LDA gives CaSnSiO5 (C2/c) an electronic permittivity of 3.48.

vdW-DF2 predicts that γ-trigermanium tetranitride has a volume of 11.0 Å³/atom.

LAK predicts that perovskite samarium orthochromite (remark: 4f moments left out) has a spin moment of Cr of 2.40 μB.

r2SCAN gives HoIr2 (Fd-3m) a lattice constant a of 7.507 Å. As measured, it has a = 7.503 Å (diffraction).